Calculated properties

crystal & space group & system & functional & remark & result & observed \\
\hline
Na3Hg2In3Te8 & P-4 & at 1.5 GPa & hybrid DFT (HSE06) & - & calculated min. direct gap 1.361 eV & - \\
β-molybdenum disilicide & - & - & DFT (r2SCAN) & - & calculated min. direct gap 0.688 eV & - \\
NaAlSe2 & C2/c & +0.8% biaxial strain in the (001) plane & DFT (r2SCAN) & - & calculated min. direct gap 3.294 eV & - \\
SO2 & P212121 & at 2 GPa & HSE06+D3(BJ) & - & calculated min. direct gap 4.330 eV & - \\
BaNa4P2 & R-3m & - & evGW@r²SCAN & - & calculated min. direct gap 1.811 eV & - \\
InGa3P3Sb & Amm2 & - & hybrid DFT (HSE06) & - & calculated min. direct gap 1.022 eV; hole eff. mass (directional harmonic avg.) 0.170 mₑ & - \\
AlSbO4 (aluminum antimonate) & P3_121 & - & DD-r²SCANH & - & calculated min. direct gap 6.950 eV & - \\
Al2NP & P3m1 & - & hybrid DFT (HSE06) & - & calculated min. direct gap 0.326 eV & - \\
Ag3AlIn2Te6 & C2 & - & DFT (PBEsol) & doubtful: the gap is so narrow that the bands may be crossed or inverted & calculated min. direct gap 0.038 eV & - \\
Cu2HgSiS4 & I-42m & on the lattice of Cu2HgGeS4 & DFT (PBEsol) & - & calculated min. direct gap 0.390 eV & - \\
HgRb2Se & Fm-3m & keeping the Cs2HgSe lattice & vdW-DF & - & calculated min. direct gap 1.860 eV & - \\
NaBSiS4 & I-4 & - & rSCAN & - & calculated min. direct gap 3.938 eV & - \\
Cs2Sn2Cl5I & Amm2 & +1% biaxial strain in the (001) plane & M06-2X & - & calculated min. direct gap 4.254 eV & - \\
AuCs2Cl & R-3m & - & hybrid DFT (HSE06) & - & calculated min. direct gap 3.747 eV & - \\
Ag2Pb2S3 & C2/m & - & evGW@r²SCAN & - & calculated min. direct gap 1.598 eV & - \\
InGaSTe2 & Cc & -1% biaxial strain in the (001) plane & evGW@r²SCAN & - & calculated min. direct gap 2.544 eV & - \\
Ga2BaS2Se2 & Cccm & - & SCAN & - & calculated min. direct gap 2.594 eV & - \\
Cd3MgSSe3 & R3m & - & DFT (PBEsol) & - & calculated min. direct gap 0.837 eV & - \\
Sr2AsI & R-3m & under uniaxial strain of -1.5% in the [1-100] direction & optB88-vdW & - & calculated min. direct gap 1.610 eV & - \\
BiSeBr (bismuth selenobromide) & P6_3mc & (0001) in-plane biaxial strain of +1.5% & HSE06+D3 & - & calculated min. direct gap 2.004 eV; E_strain 2.913 meV/atom; mean biaxial stress (tension positive) 0.954 GPa & BiSeBr (Pnma): smallest direct gap = 1.54 eV (film, room-temperature photoluminescence peak) \\
W2InCsO8 & P-3m1 & - & hybrid DFT (HSE06) & - & calculated min. direct gap 6.408 eV & - \\
ScKRbF5 & Pmmm & keeping the RbKAlF5 lattice & hybrid DFT (HSE06) & - & calculated min. direct gap 9.152 eV & - \\
Au2K6IBr3 & C2 & - & DFT (LDA) & - & calculated min. direct gap 3.280 eV & - \\
Sc2CdSiN4 & I-42m & P = 10 GPa & rSCAN & - & calculated min. direct gap 3.328 eV & - \\